First-principles data

Within GGA-PBE, AlGaIn2O6 (space group R3, no. 146) is found to have a calculated direct gap Eg,dir of 2.397 eV.
Within r²SCAN, Ge2Si (space group P3m1, no. 156) is found to have a calculated direct gap Eg,dir of 0.417 eV.
Within PBE0, thortveitite-type Cd2As2O7 (space group C2/m) is found to have a calculated direct gap Eg,dir of 4.640 eV.
ordered SnBr0.5I1.5 (space group P3m1, no. 156) was studied in GW (G0W0@PBE), where its calculated direct gap Eg,dir equals 2.494 eV.
Tl2Cs2I3Cl3 (space group R3m, no. 160) ((0001) biaxial strain, ε = +1%) was studied in LDA, where its calculated direct gap Eg,dir equals 0.925 eV.
PbMgS2 (space group Pmmn, no. 59) was studied in GGA-PBEsol, where its calculated direct gap Eg,dir equals 1.437 eV.
Within HSE06@PBE, a sheet of PbPSe3 (on the lattice of PbPTe3) is found to have a calculated direct gap Eg,dir of 1.702 eV.
wurtzite boron monoarsenide was studied in GW (G0W0@PBEsol), where its calculated direct gap Eg,dir equals 2.929 eV. When BAs (zinc blende, F-43m) is measured, the smallest direct gap is 4.12 eV (300 K, spectroscopic ellipsometry).
Within LDA, InB3N4 (space group C2/m) is found to have a calculated direct gap Eg,dir of 0.227 eV.
ordered Sn0.25Si0.75S2 (space group C2, no. 5) was studied in GGA-PBE, where its calculated direct gap Eg,dir equals 2.275 eV.
zinc-blende aluminum monophosphide (space group F-43m, no. 216) (+3.6% strain along [110], no Poisson relaxation) was studied in HSE06@PBE, where its calculated direct gap Eg,dir equals 3.481 eV. In the lab, unstrained AlP (F-43m) shows a smallest direct gap of 3.56 eV (300 K).
ordered Hf0.5Zr0.5O2 (space group P4/mmm, no. 123) (under 8 GPa pressure) was studied in GGA-PBE, where its calculated direct gap Eg,dir equals 3.448 eV.
ordered ZnS0.75Se0.25 (space group P3m1, no. 156) ((11-20) biaxial strain, ε = +1.5%) was studied in GW (G0W0@PBEsol), where its calculated direct gap Eg,dir equals 2.427 eV.
Within HSE06@PBE, Zn2MgO3 (space group P3m1, no. 156) ((0001) biaxial strain, ε = -0.75%) is found to have a calculated direct gap Eg,dir of 2.961 eV. As measured, Zn2MgO3 (alloy, P63mc) has a band gap of 3.99 eV (film, optical transmission).
lonsdaleite elemental silicon was studied in GW (G0W0@LDA), where its calculated direct gap Eg,dir equals 1.607 eV. In the lab, Si (Fd-3m) shows a smallest direct gap of 3.5 eV (single crystal, approximate).
A sheet of ScBCO was studied in HSE06, where its calculated direct gap Eg,dir equals 1.208 eV.
Within rev-vdW-DF2, WMoS2Se2 (space group P-6m2) (-1.2% biaxial strain in the (0001) plane) is found to have a calculated direct gap Eg,dir of 1.280 eV. Experimentally, WMoS2Se2 (alloy, P63/mmc) has an optical gap of 1.74 eV (nanostructure, UV-Vis absorbance).
ScAlO3 (scandium orthoaluminate) (space group I4/mcm, no. 140) (at the lattice parameters of YAlO3) was studied in MS2, where its calculated direct gap Eg,dir equals 2.798 eV.
Within GGA-PBE, NbTaAl2O8 (space group Cm, no. 8) is found to have a calculated direct gap Eg,dir of 3.933 eV.
MgSiSb2 (space group Pna21, no. 33) was studied in r²SCAN+D4, where its calculated direct gap Eg,dir equals 1.268 eV.
ordered Cd0.2Zn0.8S (space group I-4m2, no. 119) was studied in LDA, where its calculated direct gap Eg,dir equals 1.661 eV. Experiment gives Cd0.2Zn0.8S (alloy, F-43m) a band gap of 3.25 eV (film, 190 nm, optical absorption).
monoclinic HfO2 (space group P21/c) (-2.25% biaxial strain in the (001) plane) was studied in HSE06@PBE, where its calculated direct gap Eg,dir equals 6.110 eV. Experimentally, unstrained HfO2 (monoclinic, P21/c) has a smallest direct gap of 5.61 eV (powder, 300 K, diffuse reflectance).
Within HSE06@PBE, YGaAl4N6 (space group Cm) (+3% biaxial strain in the (100) plane) is found to have a calculated direct gap Eg,dir of 3.765 eV.
ordered Sn0.125Ge0.125Si0.75 (space group Pm, no. 6) (under uniaxial strain of +1.5% in the [010] direction) was studied in BLYP, where its calculated direct gap Eg,dir equals 0.548 eV.